{"formula": "CaGa₂SiPN₃", "sg": "Cm", "xc": "GGA-PBEsol", "isotropic shear modulus μ (Hill approximation) [GPa]": 52.11, "Hill-averaged Young's modulus [GPa]": 137.9, "highest phonon frequency at q = 0 for the cell used in the calculation [cm-1]": 788.5, "Poisson's ratio (Hill)": 0.323, "longitudinal wave speed cL in a polycrystal [km s⁻¹]": 6.862, "transverse elastic wave velocity in the polycrystal [km s⁻¹]": 3.506}
{"formula": "W₂B", "sg": "I4/mcm", "case": "+1.5% uniaxial strain along [100]", "xc": "r²SCAN", "atomic volume [A^3/atom]": 12, "experiment": "unstrained W2B (I4/mcm): volume 12.26 Å³/atom (diffraction)"}
{"formula": "BaSrLa4Mg2O10", "sg": "I422", "xc": "GGA-PBEsol", "isotropic shear modulus μ (Hill approximation) [GPa]": 57.31, "Hill-averaged Young's modulus [GPa]": 146.9, "C11 [GPa]": 188.7, "C12 [GPa]": 72.22, "C13 [GPa]": 71.99}
{"formula": "Ag2CuMg", "sg": "Pmm2", "xc": "HSE", "bulk elastic modulus [GPa]": 79}
{"formula": "BaTeS₂", "sg": "P4mm", "xc": "HSE", "N(E) within ~0.4 eV of EF [states/eV per atom]": 0.081}
{"formula": "Zr2AgAuZn2", "sg": "P-6m2", "case": "at 7.5 GPa", "xc": "SOGGA", "N(E) within ~0.2 eV of EF [states/eV per atom]": 0.478}
{"formula": "LuRu₂P₂", "sg": "I4/mmm", "xc": "HSE", "atomic volume [A^3/atom]": 15}
{"formula": "Au₃Ag₂In", "sg": "P-6m2", "case": "+0.75% shear strain between [11-20] and [0001]", "xc": "r²SCAN", "remark": "without LO-TO splitting", "highest optical phonon frequency at Γ [cm-1]": 158}